{"formula": "chalcopyrite silver gallium disulfide", "sg": "I-42d", "case": "-1.5% biaxial strain parallel to (110)", "xc": "r²SCAN", "mean atomic volume [Å³ per atom]": 21.2, "measured": "unstrained AgGaS2 (I-42d): volume 21.15 Å³/atom (diffraction)"}
{"formula": "Hg4SSeTe2", "sg": "R-3m", "case": "at 1.5 GPa", "xc": "rMGGAC", "DOS near EF (about ±0.2 eV) [states/eV per atom]": 0.449}